Calculated properties

Measurements on MnSi (P213) find a saturation moment per atom of 0.2 μB (magnetization measurement). r²SCAN predicts that B20 MnSi (P213) has a net magnetic moment μ of 1.01 μB/atom.
B3LYP predicts that CeRh3 (Pm-3m) has a net magnetic moment μ of 0.04 μB/atom.
r2SCAN+D4 predicts that millerite (NiS) (remark: in its own antiferromagnetic order) has a net magnetic moment μ of 0.00 μB/atom.
r2SCAN+rVV10 gives CeRu₄P₁₂ (Im-3, no. 204) (remark: in its own antiferromagnetic order) a net magnetic moment μ of 0.00 μB/atom.
r2SCAN+D4 predicts that CeCo₃B₂ (P6/mmm, no. 191) has a net magnetic moment μ of 0.00 μB/atom.
HSEsol predicts that MgZn2-type HfMn₂ (remark: in its own antiferromagnetic order) has a net magnetic moment μ of 0.00 μB/atom.
In experiments on Ni2MnSn (Fm-3m), the saturation moment per atom is 1 μB (L2_1 Heusler, 3 K, SQUID M(H) extrapolated from 7 T). RPBE predicts that Heusler Ni2MnSn (Fm-3m) has a net magnetic moment μ of 1.05 μB/atom.
Measurements on Ni (Fm-3m) find a saturation moment per atom of 0.606 μB (fcc, 0 K). GGA-PBEsol gives gamma-Ni a net magnetic moment μ of 0.63 μB/atom.
optB88-vdW gives CaFe₄Sb₁₂ skutterudite a net magnetic moment μ of 0.12 μB/atom.
optB88-vdW predicts that EuBiW₂O₉ (Pnma, no. 62) has a net magnetic moment μ of 0.46 μB/atom.
r2SCAN0 predicts that C15 HfV₂ (Fd-3m, no. 227) (remark: in its own antiferromagnetic order) has a net magnetic moment μ of 0.00 μB/atom.
r²SCAN predicts that A15 Nb₃Sn (Pm-3n, no. 223) has a net magnetic moment μ of 0.12 μB/atom.
r2SCAN+D3 predicts that Na2IrO3 (C2/m) (remark: in its own antiferromagnetic order) has a net magnetic moment μ of 0.00 μB/atom.
MS2 predicts that MnPSe₃ (R-3, no. 148) (remark: in its own antiferromagnetic order) has a net magnetic moment μ of 0.00 μB/atom.
rev-vdW-DF2 gives spinel CuV₂S₄ (remark: in its own antiferromagnetic order) a net magnetic moment μ of 0.00 μB/atom.
AM05 gives orthorhombic Cr₃C₂ a net magnetic moment μ of 0.00 μB/atom.